HSE03 gives a V<sub>O</sub><sup>×</sup> center (site 1 of 4) in Mg<sub>4</sub>GeSiO<sub>8</sub> (P3m1) (supercell size: 28 atoms) a theoretical largest E<sub>g</sub> near the Fermi energy of 4.472 eV and a theoretical occupied-unoccupied gap of 4.472 eV.

HSE06+D3(BJ) predicts that a V<sub>Zn</sub><sup>×</sup> center in ordered Mg<sub>0.75</sub>Zn<sub>0.25</sub>O (R-3m) (supercell size: 32 atoms) has a theoretical largest E<sub>g</sub> near the Fermi energy of 5.065 eV, a theoretical occupied-unoccupied gap of 0.000 eV, a total spin magnetic moment of the cell of 2 Bohr magnetons and a highest spin magnetic moment among all atomic sites of 0.244 Bohr magnetons.

rSCAN predicts that an Ag<sub>Bi</sub><sup>×</sup> center in K<sub>2</sub>AgBi (Cmcm) (supercell size: 32 atoms) has a theoretical largest E<sub>g</sub> near the Fermi energy of 0.279 eV and a theoretical occupied-unoccupied gap of 0.000 eV.

HSE06@PBE predicts that ordered WS<sub>0.5</sub>Se<sub>1.5</sub> (P3m1) has a theoretical largest E<sub>g</sub> near the Fermi energy of 1.280 eV and a theoretical occupied-unoccupied gap of 1.280 eV.

r2SCAN meta-GGA predicts that a V<sub>Li</sub><sup>×</sup> center (site 2 of 2) in dilithium peroxide (LiO) (P-62m) (supercell size: 36 atoms) has a theoretical largest E<sub>g</sub> near the Fermi energy of 2.850 eV and a theoretical occupied-unoccupied gap of 0.000 eV. In the lab, undoped LiO (P63/mmc) shows an optical gap of 3.0 eV (powder, 295 K, UV/Vis diffuse reflectance).

PBE0@PBE gives a V<sub>Se</sub><sup>×</sup> center (site 1 of 5) in ordered GaSe<sub>0.625</sub>S<sub>0.375</sub> (Cm) (supercell size: 32 atoms) a theoretical largest E<sub>g</sub> near the Fermi energy of 1.478 eV and a theoretical occupied-unoccupied gap of 1.478 eV.

vdW-DF-cx gives protactinium(V) chloride (PaCl<sub>5</sub>) (C2/c) a theoretical largest E<sub>g</sub> near the Fermi energy of 2.251 eV and a theoretical occupied-unoccupied gap of 2.251 eV.

optB86b-vdW predicts that a V<sub>N</sub><sup>×</sup> center (next to 1 Ge and 2 Si) in ordered Ge<sub>1.5</sub>Si<sub>1.5</sub>N<sub>4</sub> (R3) (supercell size: 28 atoms) has a theoretical largest E<sub>g</sub> near the Fermi energy of 1.064 eV and a theoretical occupied-unoccupied gap of 0.248 eV.

DFT (PBE) gives CeAgZnAs<sub>2</sub> (P3m1) a theoretical largest E<sub>g</sub> near the Fermi energy of 0.288 eV and a theoretical occupied-unoccupied gap of 0.000 eV.

DFT (PBEsol) predicts that a Sb<sub>W</sub> center in a sheet of WSeTe (1 out of 12) has a theoretical largest E<sub>g</sub> near the Fermi energy of 0.280 eV and a theoretical occupied-unoccupied gap of 0.000 eV.

DFT (PBE) predicts that delafossite silver aluminium oxide (R-3m) has a theoretical largest E<sub>g</sub> near the Fermi energy of 1.430 eV and a theoretical occupied-unoccupied gap of 1.430 eV. As measured, it has an optical gap of 3.6 eV (powder, diffuse reflectance).

HSE06@PBE predicts that Ca<sub>3</sub>PbF<sub>8</sub> (P4/mmm) has a theoretical largest E<sub>g</sub> near the Fermi energy of 6.053 eV and a theoretical occupied-unoccupied gap of 6.053 eV.

DFT (PBEsol) gives As substituting for C (next to 1 Si and 3 Ti) in TiSiC2 (P3m1) (under -1.5% of biaxial strain in the (0001) plane (on the ordered crystal's own axes), 1 in 16) (remark: doubtful: the moment doesn't fit the electron count, so bands are partly filled on this k-mesh) a theoretical largest E<sub>g</sub> near the Fermi energy of 0.546 eV and a theoretical occupied-unoccupied gap of 0.000 eV.

PBE+D3 predicts that lead substituting for indium in ordered In₀.₂₅Ga₀.₂₅Al₀.₅P (#111) (1 of 4 replaced) has a theoretical largest E<sub>g</sub> near the Fermi energy of 0.889 eV and a theoretical occupied-unoccupied gap of 0.000 eV.

HSE03 predicts that CaMgZn4As4 (P-1) has a theoretical largest E<sub>g</sub> near the Fermi energy of 0.611 eV and a theoretical occupied-unoccupied gap of 0.611 eV.

HSE06@PBE gives Ga5AlP6 (P3m1) a theoretical largest E<sub>g</sub> near the Fermi energy of 2.156 eV and a theoretical occupied-unoccupied gap of 2.156 eV.

B3LYP predicts that TiSn3O8 (Cmmm) has a theoretical largest E<sub>g</sub> near the Fermi energy of 3.832 eV and a theoretical occupied-unoccupied gap of 3.832 eV.

DFT (PBE) predicts that Sb substituting for Si (site 5 of 5) in SnGeSi14 (P-42m) (1 in 28) has a theoretical largest E<sub>g</sub> near the Fermi energy of 0.330 eV and a theoretical occupied-unoccupied gap of 0.000 eV.

HSE06+D3(BJ)-ATM predicts that a neutral Pt-site vacancy in K₂PtCl₄ (potassium chloroplatinite) (P4/mmm, #123) (28 atoms per supercell) has a theoretical largest E<sub>g</sub> near the Fermi energy of 2.993 eV, a theoretical occupied-unoccupied gap of 0.000 eV, a total spin magnetic moment of the cell of 2 Bohr magnetons and a highest spin magnetic moment among all atomic sites of 0.340 Bohr magnetons.

PBEsol+D3(BJ) gives S substituting for N in w-BN (P63mc) (1 in 18) a theoretical largest E<sub>g</sub> near the Fermi energy of 4.010 eV and a theoretical occupied-unoccupied gap of 0.000 eV. As measured, undoped BN (phase not stated) has a band gap of 6.4 eV (300 K, indirect).

LAK predicts that a neutral O vacancy in rutile HfO2 (P42/mnm) (24-atom cell) has a theoretical largest E<sub>g</sub> near the Fermi energy of 2.628 eV and a theoretical occupied-unoccupied gap of 1.658 eV. Experimentally, HfO2 (phase not stated) has a band gap of 6.0 eV (gate dielectric).

r2SCANh predicts that Ge substituting for Al (4-fold site) in theta-Al2O3 (C2/m) (8.33% Ge) has a theoretical largest E<sub>g</sub> near the Fermi energy of 2.802 eV, a theoretical occupied-unoccupied gap of 1.310 eV, a total spin magnetic moment of the cell of 1 Bohr magnetons and a highest spin magnetic moment among all atomic sites of 0.180 Bohr magnetons. Experiment gives undoped Al2O3 (θ, C2/m) a band gap of 7.4 eV.

SCAN predicts that Si substituting for Sb (site 1 of 5) in Ga4AlSb5 (Cm) (1 in 15) has a theoretical largest E<sub>g</sub> near the Fermi energy of 0.433 eV and a theoretical occupied-unoccupied gap of 0.000 eV. When Al0.2Ga0.8Sb (alloy, F-43m) is measured, the band gap is 0.94 eV (300 K, cast ingot, p-type 8.6e17 to 2.8e18 cm-3, optical).

DFT-LDA predicts that a neutral Al interstitial in wurtzite AlAs (P63mc) (48-atom cell) has a theoretical largest E<sub>g</sub> near the Fermi energy of 0.921 eV and a theoretical occupied-unoccupied gap of 0.000 eV. Experiment gives undoped AlAs (F-43m) a band gap of 2.16 eV.